According to RPBE, rock-salt SrO (Fm-3m) has a calculated E_g of 3.5 eV. Experimentally, it has a band gap of 6.1 eV (rocksalt, powder, O K-edge XES and XAS).
At the HSE06+D3 level, cubic Laves phase Ir2Lu shows a mean atomic volume of 17 Å^3/atom. In the lab, it shows a volume of 17.25 Å³/atom (diffraction).
According to HSE06+D3, α-lithium zinc phosphate has a calculated smallest direct gap of 6.44 eV.
At the HSE level, bixbyite indium(III) oxide (No. 206) shows a unit-cell edge length a of 10.123 angstrom. In experiments on In2O3 (Ia-3), a = 10.1 Å (cubic, 300 K).
At the MS2 level, Ni3Sn-type LaAl3 (P63/mmc) shows a mean atomic volume of 22 Å^3/atom.
According to r2SCAN0, galena (lead(II) sulfide) has a calculated smallest direct gap of 1.55 eV. In experiments on it, the smallest direct gap is 0.41 eV (rocksalt, 300 K).
According to BLYP, VOCl (Pmmn) (remark: it relaxed far from the starting structure) has a magnetization M of 0.7 μ_B/atom.
According to vdW-DF2, rock salt silver(I) fluoride (remark: the same as without the splitting, since it is a metal in vdW-DF2) has a maximum Gamma-point phonon wavenumber with the LO-TO correction of 158 cm-1. When AgF (Fm-3m) is measured, the zone-centre LO phonon is 9.6 THz (NaCl structure).
According to HSEsol, As2O5 (P212121) has a calculated smallest direct gap of 3.99 eV.
At the r2SCAN+rVV10 level, fcc calcium (No. 225) shows a mean atomic volume of 43 Å^3/atom. Experiment gives it a volume of 43.34 Å³/atom (diffraction).
At the HSEsol level, rock-salt TmAs (Fm-3m) shows an enthalpy of formation of -1.8 eV atom⁻¹. In experiments on it, the formation enthalpy is -72.8 kcal/mol, or -1.58 eV/atom (NaCl structure).
According to PET-MAD, Reuss's bound at 300 K, on a structure that the potential relaxed and DFT didn't, bcc vanadium has a bulk modulus B_0 of 126 GPa. In the lab, it shows a bulk modulus of 158 GPa.